First-principles data

| Formula | Symmetry | Case | lab value | Theory | Result |
|---|---|---|---|---|---|
| Ac2CoInO6 | #148 | - | - | r²SCAN+U | density 9.26 g/cm³ |
| Rb2SeCl6 | #225 | - | volume = 27.59 Å³/atom (diffraction) | r²SCAN+rVV10 | volume 27.1 Å³ per atom |
| Na2Ga2S3 | #12 | - | - | DD-RSH-CAM with spin-orbit coupling | calculated band gap 3.57 eV |
| InOCl | Pmmn | gap: G0W0 | - | the Bethe-Salpeter equation (on r²SCAN's bands) | binding energy of the lowest singlet exciton by the Bethe-Salpeter equation 0.462 eV; height of the first bright exciton above the lowest singlet 0.000 meV; separation of the lowest singlet from the first that isn't dark 0.000 meV; total oscillator strength of the first bright exciton 0.23 per nm³; best-polarised oscillator strength of the first bright exciton 0.7 per nm³; height of the lowest singlet exciton above the lowest triplet 75.9 meV |
| NaYPdSn | #216 | - | - | r2SCAN meta-GGA | volume 20.5 Å³ per atom |
| CaLuNi2As2 | #194 | - | - | r2SCAN meta-GGA | formation energy -1.02 eV per atom |
| OsReO6 | #123 | - | - | DFT (PBEsol) | volume 13.1 Å³ per atom |
| K3NaCl4 | #127 | - | - | r2SCAN meta-GGA | magnetic moment 0.00 μB per atom |
| Li2BiInS4 | Imma | - | - | r2SCAN meta-GGA | volume 20.3 Å³ per atom |
| RaPt2O4 | Pnma | - | - | r2SCAN meta-GGA | magnetic moment 0.00 μB per atom |
| SrVHO2 | #123 | - | - | r2SCAN meta-GGA | magnetic moment 0.00 μB per atom |
| NaTlBa2Te4 | #121 | - | - | r2SCAN meta-GGA | volume 35.6 Å³ per atom |
| NaLi3Zn2Cl8 | #11 | - | - | r²SCAN+rVV10 | magnetic moment 0.00 μB per atom |
| Sn4As3I | R-3m | - | - | r²SCAN+rVV10 | formation energy -0.11 eV per atom |
| KLiS | #129 | - | - | HSE06 hybrid DFT | formation energy -1.33 eV per atom |
| Rb2PdI2Br4 | #139 | - | - | r²SCAN+rVV10 | hole mass in the heaviest direction 1.133 mₑ; holes' distance to the next band at their edge 0.00 eV; greatest mass of either carrier in any direction 1.24 mₑ; greater of the two carriers' density-of-states masses 4.08 mₑ |
| PbSnI2 | #166 | - | - | r²SCAN+rVV10 | formation energy -0.17 eV per atom |
| CaWO4 | I41/a | - | highest zone-centre phonon = 910 cm⁻¹ (spontaneous Raman) | r2SCAN meta-GGA | highest vibration at Γ, without the longitudinal shift 925 cm⁻¹; strongest Raman line between 120 and 400 cm⁻¹ 333 cm⁻¹; scattering efficiency of the strongest Raman line between 120 and 400 cm⁻¹ 133.5 10⁻⁹ per cm and steradian; scattering efficiency of all the Raman lines between 120 and 400 cm⁻¹, longitudinal ones aside 298.6 10⁻⁹ per cm and steradian; share of the strongest Raman line between 120 and 400 cm⁻¹ in the spectrum's area 15 % |
| CsNbMoO6 | #9 | - | - | r2SCAN meta-GGA | formation energy -2.54 eV per atom |
| LiYI3 | #182 | - | - | r²SCAN+rVV10 | density 4.74 g/cm³; energy above competing phases 77 meV/atom; cohesive energy 3.43 eV/atom; states at Fermi level 0.34 per eV per atom |
| Ca3BiO | #221 | - | - | r2SCAN meta-GGA | density 5.03 g/cm³; energy above competing phases 152 meV/atom; cohesive energy 3.98 eV/atom; states at Fermi level 0.54 per eV per atom |
| Y3Al4SbSe12 | Pm | - | - | r²SCAN+rVV10 | formation energy -1.32 eV per atom |
| ThTe4 | #124 | - | - | rev-vdW-DF2 | volume 37.4 Å³ per atom |
| BrCl (bromine monochloride) | #63 | - | - | r²SCAN+rVV10 | field gradient Vzz at Cl -25.99 10²¹ V/m²; asymmetry η of the gradient at Cl 0.57; quadrupole resonance frequency of ³⁵Cl 27.04 MHz; quadrupole coupling of ³⁵Cl 51.35 MHz |